Benchmark for BiVO2(SeO3)2 (P21/c)

Volume
- calculated, PBEsol: 13.67 Å³/atom
- calculated, r2SCAN+D4: 13.63 Å³/atom
- calculated, LAK: 14.26 Å³/atom
- calculated, revPBE+D3: 13.92 Å³/atom
- calculated, LDA: 12.98 Å³/atom
- calculated, MS2: 13.87 Å³/atom
- calculated, HSEsol: 13.43 Å³/atom
- calculated, PBE0: 14.37 Å³/atom
- calculated, optB88-vdW: 13.92 Å³/atom
- calculated, HSE06+D3: 13.4 Å³/atom
- calculated, rev-vdW-DF2: 13.84 Å³/atom
- calculated, r2SCAN0: 13.64 Å³/atom
- calculated, rVV10: 14.14 Å³/atom
- calculated, r2SCAN: 13.87 Å³/atom
- expt.: 13.71 Å³/atom (293 K, diffraction)